Calculated properties

| Crystal | Symmetry | System | Theory | Mean atomic volume [A^3/atom] | expt. |
|---|---|---|---|---|---|
| orthorhombic V$_2$CuS$_4$ | Imm2 | at 20 GPa | r2SCAN+D3(BJ)-ATM | 13.8 | - |
| SrCuSn3 | I4mm | - | hybrid DFT (HSE06) | 26.2 | - |
| orthorhombic Ta$_3$W$_2$Mo | Cmmm | - | PET-OMat-S (machine-learned potential) | 17.0 | - |
| monoclinic Nb$_2$Co$_2$NiAl | P2/m | - | DFT (r2SCAN) | 13.2 | - |
| orthorhombic AgAlSeTe | I2$_1$2$_1$2$_1$ | - | DFT (PBEsol) | 26.9 | - |
| rhombohedral CsClF$_6$ | R$\bar{3}$m | - | PBEsol+D3(BJ) | 17.0 | - |
| Ti2Ta5Nb | I4/mmm | - | TM | 17.6 | - |
| cubic Y$_3$ScAg$_4$ | Im$\bar{3}$m | - | PET-OMAD-S (machine-learned potential) | 22.1 | - |
| chalcopyrite cadmium germanium diphosphide | I$\bar{4}$2d | -1% biaxial strain in the (110) plane | HISS | 21.8 | unstrained CdGeP2 (I-42d): volume = 22.15 Å³/atom (diffraction) |
| tetragonal ScTiCuGa | P4mm | - | DFT (PBEsol) | 15.9 | - |
| tetragonal Hf$_2$WPd | P4/mmm | +1.5% uniaxial strain along [110] | DFT (r2SCAN) | 18.2 | - |
| monoclinic GePtS$_3$Se | C2/m | - | DFT (r2SCAN) | 20.8 | - |
| rhombohedral Cd$_3$ZnTe$_4$ | R3m | - | DFT (PBEsol) | 32.6 | - |
| rhombohedral Mg$_6$BeSe$_3$Te$_4$ | R3m | - | DFT (PBEsol) | 28.5 | - |
| Ni3Pb | I4/mmm | - | PET-OMat-S (machine-learned potential) | 13.7 | - |
| cubic Nb$_2$MnRu | Fm$\bar{3}$m | - | hybrid DFT (HSE06) | 14.9 | - |
| tetragonal hafnium germanate | P$\bar{4}$2$_1$m | - | DFT (PBEsol) | 10.9 | HfGeO4 (I41/a): volume = 10.34 Å³/atom (diffraction) |
| triclinic iron tetranitride | P$\bar{1}$ | -2% biaxial strain in the (001) plane | DFT (r2SCAN) | 7.2 | - |
| tetragonal Tl$_2$CuSbS$_4$ | I$\bar{4}$2m | - | DFT (r2SCAN) | 27.8 | - |
| triclinic CdAl$_5$ | P$\bar{1}$ | - | DFT (PBEsol) | 17.2 | - |
| MoP | P-6m2 | - | DFT (r2SCAN) | 14.4 | volume = 14.35 Å³/atom (diffraction) |
| orthorhombic Hf$_2$TiCoV$_4$Ge$_4$ | Amm2 | - | DFT (PBEsol) | 15.2 | - |
| Al7P2As4Sb | R3m | - | DFT (PBEsol) | 23.0 | - |
| hexagonal Ti$_2$Sn | P6$_3$/mmc | - | MS2 | 17.9 | volume = 17.81 Å³/atom (diffraction) |